Computed values

Calculations on Au2U [Cmcm] with HSE06 yield a density of states within about 0.2 eV of the Fermi level of 0.465 states/eV per atom, a spin polarisation near the Fermi level of 16.40 % and a largest spin moment on one atom of 2.746 μB. As measured, Au2U (P6/mmm) has an ordered moment of 1 μB (for U, 2 K, magnetometry and neutron diffraction).
With OFR2, we obtain for Cu3Al [Pmmn] (remark: doubtful: it includes the strain energy of another functional's geometry) a formation energy of -0.20 eV/atom. In experiments on Cu3Al (phase not stated), the formation enthalpy is -16.8 kcal/mol (298 K).